DFT results

[DFT-r2SCAN] Pt2CoZr6 [Amm2, No. 38]: small-sphere absorption in water over the 400–700 nm range = 14 μm²/μm³, small-sphere absorption in water over the 700–1350 nm range = 4.5 μm²/μm³
[r2SCAN+rVV10] C6H4B2O4 [Pbca, No. 61]: energy separation between the two highest valence bands = 0.00 eV
[DFT-r2SCAN] InNbTaC [P-6m2, No. 187]: small-sphere absorption in water over the 400–700 nm range = 11 μm²/μm³, small-sphere absorption in water over the 700–1350 nm range = 6.1 μm²/μm³
[r2SCAN shifted to the HSE06 gap] InHgLiF6 [P42nm, No. 102]: ordinary refractive index at 589 nm = 1.55, refractive index along the c axis at 589 nm = 1.58
[DFT-r2SCAN] Au2Cu3La3 [Cmcm, No. 63]: N(E_F) = 0.73 per eV per atom
[DFT-r2SCAN] Ta4GeC2N [P-6m2, No. 187]: interband imaginary permittivity ε″ at 0.5 eV = 58, interband imaginary permittivity ε″ at 0.75 eV = 49, interband imaginary permittivity ε″ at 1 eV = 37, interband imaginary permittivity ε″ at 1.25 eV = 32, interband imaginary permittivity ε″ at 1.5 eV = 23, interband imaginary permittivity ε″ at 2 eV = 22
[DFT-HSE06] ZnVSiO5 [P-1]: largest sphere-integrated V moment magnitude = 0.81 μ_B
[DFT-r2SCAN] HfZr5N6 [C2/m]: bare Drude plasma energy = 7.72 eV, minimum unscreened ħω_p over polarizations = 7.55 eV, lowest plasmon energy ħω_pl = 3.30 eV, width of the transparent region above the plasmon frequency = 0.16 eV, plasmonic quality factor −ε_1/ε_2 at 633 nm = 9.6, solar-weighted absorptance of an optically thick sample = 10 %
[r2SCAN+U+rVV10] CrCl3 (chromic chloride) [C2/m, No. 12]: elastic modulus c44 = 5.9 GPa, elastic modulus c55 = 5.9 GPa, elastic modulus c66 = 26.7 GPa, elastic modulus c15 = 0.3 GPa, elastic modulus c25 = -1.0 GPa, elastic modulus c35 = -0.4 GPa
[DFT-r2SCAN] hcp Sm [P63/mmc]: mean atomic volume = 35 Å3/atom [measured: volume 33.79 Å³/atom (diffraction)]
[DFT-r2SCAN] CrGeAsO [Pmc21]: Cr 3d orbital occupancy per atom = 4.7, centre of gravity of the occupied Cr 3d states with respect to the Fermi energy = -1.92 eV, Ge 4s orbital occupancy per atom = 1.4, centre of gravity of the occupied Ge 4s states with respect to the Fermi energy = -7.26 eV, Ge 4p orbital occupancy per atom = 1.5, centre of gravity of the occupied Ge 4p states with respect to the Fermi energy = -4.82 eV
[r2SCAN+rVV10] YCa3Sb2 [Immm, No. 71]: small-sphere absorption in water over the 400–700 nm range = 9.6 μm²/μm³, small-sphere absorption in water over the 700–1350 nm range = 6.1 μm²/μm³
[DFT-r2SCAN] Rb3Sc(OH)6 [R-3c]: minimum O–H interatomic distance = 0.96 angstrom, minimum Sc–O interatomic distance = 2.14 angstrom, minimum Rb–O interatomic distance = 2.85 angstrom
[DFT-r2SCAN] RuCs3OF5 [I4mm, No. 107]: magnetic moment per atom = 0.0 μ_B/atom
[r2SCAN+U] KNa2UF6 [R3]: ΔE_f = -3.3 eV/atom
[r2SCAN+rVV10 shifted to the HSE06 gap] In2SnSe3 [P21/m]: long-wavelength refractive index = 3.64, electronic dielectric constant = 13.2, refractive index at 589 nm = 3.71, zero-frequency electronic birefringence Δn(0) = 0.662, Δn(589 nm) = 0.878, threshold energy for direct absorption of 1 per micrometer = 0.92 eV
[DFT-r2SCAN] AlRu4Sc3 [Pmmm, No. 47]: modulus of rigidity = 68.4 GPa, Young's modulus E = 180 GPa, Poisson's ratio σ = 0.32, mass density = 7.57 g/cm3, bulk modulus (K) = 164 GPa, universal elastic anisotropy (A_U) = 0.09
[DFT-r2SCAN] Ag3PtY4 [P4/mmm, No. 123]: interband imaginary permittivity ε″ at 0.5 eV = 63, interband imaginary permittivity ε″ at 0.75 eV = 38, interband imaginary permittivity ε″ at 1 eV = 18, interband imaginary permittivity ε″ at 1.25 eV = 12, interband imaginary permittivity ε″ at 1.5 eV = 6.5, interband imaginary permittivity ε″ at 2 eV = 5.6
[DFT-r2SCAN] Pt4RuNi5 [P4/mmm, No. 123]: CIE 1976 lightness = 88, a* = 1, b* = 3, chroma in the CIE L*a*b* colour space = 3
[DFT-r2SCAN] Y3N2S [P63/mmc, No. 194]: bare Drude plasma energy = 3.57 eV, minimum unscreened ħω_p over polarizations = 0.93 eV, lowest plasmon energy ħω_pl = 14.60 eV, interband absorption edge = 0.86 eV, plasmonic quality factor −ε_1/ε_2 at 633 nm = 0.42, solar-weighted absorptance of an optically thick sample = 59 %
[DFT-r2SCAN] Ni21V2B6 [Fm-3m, No. 225]: J_s = 0.00 T, spin polarization at the Fermi level = 4 %
[DFT-r2SCAN] Co5Pr2B2 [Cmcm, No. 63]: Pr 5d projected DOS at the Fermi level (states/eV per Pr atom) = 0.30, Co 3d projected DOS at the Fermi level (states/eV per Co atom) = 0.56, B 2p projected DOS at the Fermi level (states/eV per B atom) = 0.17
[r2SCAN+rVV10] PuFr2I6 [Fm-3m, No. 225]: magnetic moment per atom = 0.0 μ_B/atom
[r2SCAN+rVV10] SnBa2SbTe5 [Cmc21, No. 36]: Bader partial charge averaged over Ba sites = 1.42 e, Bader partial charge averaged over Sn sites = 0.68 e, Bader partial charge averaged over Sb sites = 0.60 e, Bader partial charge averaged over Te sites = -0.83 e